Computed values

## rhombohedral Ga2PAs [R-3m]
GFN1-xTB (tight binding) results
Hill shear modulus: 28.46 GPa
Young's modulus (Voigt–Reuss–Hill average): 72.50 GPa
elastic stiffness c11: 80.53 GPa
elastic stiffness c12: 30.53 GPa
elastic stiffness c13: 33.08 GPa
elastic stiffness c33: 141.9 GPa

## monoclinic C2As2O6S2 [C2/c], at 6 GPa
mBEEF results
remark: doubtful
conduction-band effective mass: 2.74 m0

## orthorhombic AlIn4As4Sb [Imm2]
r2SCAN results
remark: doubtful: the gap is so narrow that the bands may be inverted
conduction-band effective mass: 0.03 m0

## rhombohedral CuCo3Mo3 [R3m]
r2SCAN results
electronic density of states near the Fermi level (within about 0.2 eV): 0.801 states/eV per atom
DOS spin polarization near EF: -24.23 %
maximum atom-resolved spin moment: 1.722 μB

## trigonal Ir2RuTiSi5 [P3m1]
PET-OMat-S (machine-learned potential) results
formation energy from the elements: -0.5 eV per atom

## tetragonal Sn5Fe [I4/mcm]
HSE06 results
atomic volume: 25 A^3/atom

## trigonal Bi5SbS4Te5 [P3m1]
rev-vdW-DF2 results
formation energy from the elements: -0.3 eV per atom

## monoclinic Pd2GeS6 [C2/m]
MS-PBEl results
harmonic mean of the directional hole effective masses: 1.063 m0

## Ti2PtNiCu2Al2 [P-4m2]
SevenNet-l3i5 (machine-learned potential) results
remark: without LO-TO splitting
highest Γ-point phonon frequency: 278 cm⁻¹

## orthorhombic SnGeSi8 [Imm2], +2% uniaxial strain along [001]
HSE06 results
atomic volume: 22 A^3/atom

## orthorhombic In2Ba2O5 [Ima2], +1% biaxial strain in the (001) plane
r2SCAN results
a-axis length: 16.88 angstrom
lattice parameter b: 6.208 angstrom
cell parameter along the c axis: 5.939 angstrom
density ρ: 6.237 g cm⁻³
mean nearest-neighbour distance: 2.225 angstrom
minimum first-shell coordination distance d_min of O: 2.056 angstrom
experimental value: In2Ba2O5 (Ima2): a = 16.754, b = 6.105, c = 5.973 Å (diffraction, on the paper's own axes)

## trigonal Sn2Sb2Te5 [P-3m1]
MVS results
conduction-band effective mass: 0.18 m0

## hexagonal Zn6Sc2Ca [P6/mmm]
SG4 results
atomic volume: 18 A^3/atom

## cubic AlNi4W [F-43m], on the lattice of WMn4Al
r2SCAN results
electronic density of states near the Fermi level (within about 0.2 eV): 0.791 states/eV per atom
DOS spin polarization near EF: 39.04 %

## orthorhombic NiHf3N [Cmcm]
LDA results
electronic density of states near the Fermi level (within about 0.2 eV): 0.451 states/eV per atom

## cubic NbSrF6 [Fm-3m], -2.4% uniaxial strain along [110]
LDA results
electronic density of states near the Fermi level (within about 0.2 eV): 1.639 states/eV per atom
ΔE vs. the undeformed cell: 0.609 meV/atom
axial stress under uniaxial loading (tensile positive): -0.414 GPa